DFT results

Q: What does revPBE+D3 give for GdPd3 in Pm-3m, cubic?
A: The enthalpy of formation is -0.87 eV/atom.
When it is measured, the formation enthalpy is -319 kJ/mol (powder, direct synthesis calorimetry).

Task: estimate the MS2 result for Rb3Ti3O(PO4)3(P2O7) in Pca21, orthorhombic.
Answer: enthalpy of formation -2.62 eV/atom

Task: estimate the DFT (LDA) result for CoPS3 in C2/m, monoclinic.
Answer: enthalpy of formation -0.35 eV/atom

Task: estimate the vdW-DF3-opt2 result for alpha-BeSO4.
Answer: enthalpy of formation -1.94 eV/atom
In experiments on it, the formation enthalpy is -288.05 kcal/mol (α, 298 K).

Task: estimate the DFT-PBEsol result for InBr3 in C2/m.
Answer: enthalpy of formation -0.83 eV/atom
Experimentally, it has a formation enthalpy of -428.8 kJ/mol (at 298 K).

Task: estimate the PBE+U result for Ba2V2Te2O11 in P21/m, monoclinic.
Answer: enthalpy of formation -2.37 eV/atom

Q: What does BEEF-vdW give for Cs2Hg3S4 in Ibam, orthorhombic?
A: The enthalpy of formation is -0.55 eV/atom.

Task: estimate the HSEsol result for rock-salt NdN.
Answer: enthalpy of formation -1.53 eV/atom
In experiments on it, the formation enthalpy is -73 kcal/mol, or -1.58 eV/atom (NaCl type).

Task: estimate the HSE06, corrected for spin-orbit coupling result for orthorhombic PbCl2.
Answer: enthalpy of formation -1.12 eV/atom
In experiments on PbCl2 (Pnma), the formation enthalpy is -359.1 kJ/mol (C23, 298 K).

Task: estimate the PET-OMATPES (a learned potential that was trained on r²SCAN), at its own relaxed structure and not DFT's result for AlB2-type YSi2.
Answer: enthalpy of formation -0.55 eV/atom

Q: What does optB86b-vdW give for Nd3Ga3Ge2O10S3 in P-62c, hexagonal?
A: The enthalpy of formation is -2.25 eV/atom.

Q: What does r²SCAN, corrected for spin-orbit coupling give for hexagonal MnPtGa in P63/mmc?
A: The enthalpy of formation is -0.64 eV/atom.

Q: What does rev-vdW-DF2 give for HgCr2S4 in Fd-3m?
A: The enthalpy of formation is -0.61 eV/atom.

Task: estimate the revTPSS result for NaCaB5O6(OH)6·5H2O in P-1, triclinic.
Answer: enthalpy of formation -1.54 eV/atom

Task: estimate the vdW-DF-cx result for Tl4PbTe3 in I4/mcm.
Answer: enthalpy of formation -0.31 eV/atom

Task: estimate the rev-vdW-DF2 result for SmScO3 in Pnma, orthorhombic.
Answer: enthalpy of formation -3.71 eV/atom